Simulation summary

formula & symmetry & case & method & remark & result & experimental value \\
\hline
In$_5$GaN$_5$As & Cm, no. 8 & +1% equibiaxial strain in (001) & r²SCAN & - & longest distance from Ga to its first shell of neighbours 2.126 Å; strain normal to the (001) plane -0.974 % & - \\
intermetallic Ni$_3$In$_2$Bi & P6/mmm, no. 191 & +1.5% equibiaxial strain in (0001) & LDA (VWN) & - & density of states within about 0.2 eV of the Fermi level 0.742 states/eV per atom & - \\
SrNb2O5 & Cmmm & - & HISS & - & calculated band gap 0.00 eV & - \\
C$_4$H$_9$Cl$_2$F$_3$O$_3$PTeSb & P2$_1$/c, no. 14 & - & SevenNet-l3i5+D3(BJ) (machine-learned potential) & - & shear modulus (Hill average) 5.60 GPa; Young's modulus (Hill average) 14.41 GPa; Poisson's ratio (Hill average) 0.286 & - \\
intermetallic Sc$_4$PdNi$_3$ & R-3m, no. 166 & (0001)-plane biaxial strain: -3%, cell clamped out of plane & MACE-MPA-0 (machine-learned potential) & - & energy relative to the unstrained cell 23.92 meV/atom; mean in-plane stress, positive in tension -8.257 GPa & - \\
plutonium iridium boride PuIr$_3$B$_2$ & P6/mmm, no. 191 & +1.6% equibiaxial strain in (0001) & MACE-MPA-0 (machine-learned potential) & - & volume 13.8 Å³/atom & - \\
Pd4Cu3Ga & Cmmm & Cmmm order with 33% unlike pairs & LDA & - & density of states within about 0.4 eV of the Fermi level 0.260 states/eV per atom & - \\
PbZnSbF & P4/nmm, no. 129 & - & SevenNet-0 (machine-learned potential) & - & formation energy -0.87 eV/atom & - \\
InGaF6 & R-3 & - & r²SCAN & - & shear modulus (Hill average) 33.39 GPa; Young's modulus (Hill average) 75.34 GPa; elastic constant C11 66.30 GPa; elastic constant C12 -9.44 GPa; elastic constant C13 34.30 GPa & - \\
intermetallic CaNiSn & P4/nmm, no. 129 & - & TPSS & - & density of states within about 0.2 eV of the Fermi level 0.716 states/eV per atom & - \\
Lu$_2$NBi & P4/nmm, no. 129 & - & SevenNet-l3i5 (machine-learned potential) & - & volume 21.9 Å³/atom & - \\
intermetallic WMoIrCu & Pmm2, no. 25 & - & r²SCAN & - & longest distance from Mo to its first shell of neighbours 2.839 Å & - \\
AsS & C2/c, no. 15 & - & HSE06+D3(BJ) & - & calculated band gap 2.11 eV & AsS (realgar, P21/c): band gap 2.5 eV \\
intermetallic YZnAl$_4$ & F-43m, no. 216 & - & SevenNet-0 (machine-learned potential) & without LO-TO splitting & highest zone-center phonon frequency 373 cm-1 & - \\
Ge$_2$Hg$_2$STe$_3$ & P4/mmm, no. 123 & - & vdW-DF2 & - & volume 31.6 Å³/atom & - \\
intermetallic W$_3$Co$_2$Cu$_3$ & P-62m, no. 189 & - & MACE-MPA-0 (machine-learned potential) & - & shear modulus (Hill average) 65.21 GPa; Young's modulus (Hill average) 177.9 GPa; elastic constant C11 266.4 GPa; elastic constant C12 175.9 GPa; elastic constant C13 178.7 GPa; elastic constant C33 397.5 GPa & - \\
Pb$_2$CoO$_2$Cl$_2$ & I4/mmm, no. 139 & - & r2SCAN+rVV10 & - & net magnetic moment 0.41 μB/atom & - \\
intermetallic Ru$_2$CoPt$_4$Cu & P4/mmm, no. 123 & -0.5% equibiaxial strain in (001) & rVV10 & - & calculated band gap 0.00 eV & - \\
lead aluminum zirconium oxide PbAl$_2$ZrO$_6$ & R32, no. 155 & - & GGA-PBEsol & - & volume 10.4 Å³/atom & - \\
intermetallic Ni$_2$Pd$_4$Cu$_3$Sn$_3$ & P3m1, no. 156 & under an applied pressure of 6 GPa & PET-MAD-S 1.6 (machine-learned potential) & - & volume 14.2 Å³/atom & - \\
intermetallic Ta$_3$RhCo$_4$Ir$_4$ & P2/m, no. 10 & - & r2SCAN+rVV10 & doubtful: it includes the strain energy of another functional's geometry & formation energy -0.43 eV/atom & - \\
cobalt iron silicide Co$_2$FeSi & P4$_2$/mmc, no. 131 & - & GGA-PBEsol & - & density of states within about 0.4 eV of the Fermi level 0.798 states/eV per atom; spin polarisation near the Fermi level -46.87 %; largest spin moment on one atom 2.708 μB; energy relative to the Fm-3m order 51.31 meV/atom & Co2FeSi (L2_1 full Heusler, Fm-3m): ordered moment 2.6 μB (for Fe, 300 K, XMCD at L2) \\
intermetallic Y$_3$Ni$_2$ZnAl$_3$ & P-62m, no. 189 & - & OFR2 & doubtful: it includes the strain energy of another functional's geometry & formation energy -0.54 eV/atom & - \\
Rb$_2$CaBr$_2$I$_2$ & I4/mmm, no. 139 & - & GGA-PBEsol & - & volume 40.9 Å³/atom & - \\